| Crystal | Space group | System | experiment | Theory | Result |
|---|---|---|---|---|---|
| AlAgMg₂S₄ | I-42m, tetragonal | calcium-for-magnesium substitution, 1 in 16 | - | HSE06 | lattice constant a 5.749 Å; lattice constant c 10.79 Å; mean distance from the doped site to its 4 nearest neighbours 2.669 Å; change in volume per atom 1.033 % |
| GaInPAs | Pm, monoclinic | - | - | r2SCAN | lattice constant a 7.103 Å; lattice constant b 4.074 Å; lattice constant c 10.02 Å |
| Hf5Si3 | P63/mcm | Al substituting for Hf (8-fold site), 1 in 20 | - | PBEsol | lattice constant a 7.794 Å; lattice constant c 5.424 Å; mean distance from the doped site to its 8 nearest neighbours 2.738 Å; change in volume per atom -0.887 % |
| Bi₂AuPd₅ | I4/mmm, tetragonal | - | - | r2SCAN | lattice constant a 5.928 Å; lattice constant c 8.141 Å; density 13.31 g/cm³; mean distance to the nearest neighbour 2.922 Å; mean distance from Bi to its 12 nearest neighbours 2.936 Å |
| zinc selenide (ZnSe) | Fm-3m, cubic | - | ZnSe (F-43m): density 5.26 g/cm³ (theoretical density) | r2SCAN | lattice constant a 5.317 Å; density 6.378 g/cm³; mean distance to the nearest neighbour 2.659 Å; mean distance from Zn to its 6 nearest neighbours 2.659 Å |
| Ag₃LiBr₄ | I-42m, tetragonal | cadmium-for-lithium substitution, 1 in 4 | - | r2SCAN | lattice constant a 6.177 Å; lattice constant c 12.39 Å; mean distance from the doped site to its 4 nearest neighbours 2.767 Å; change in volume per atom 2.438 % |
| LiNiPO4 | Cmcm | - | - | r2SCAN | lattice constant a 5.360 Å; lattice constant b 8.110 Å; lattice constant c 6.101 Å |
| thallium gallium diselenide (TlGaSe₂) | I4/mcm, tetragonal | - | a = 8.053, c = 6.417 Å, density 6.72 g/cm³ (TlSe type, high-pressure form II, directly measured density) | PBEsol | lattice constant a 7.946 Å; lattice constant c 6.395 Å; density 7.107 g/cm³; mean distance to the nearest neighbour 2.637 Å; mean distance from Ga to its 4 nearest neighbours 2.450 Å |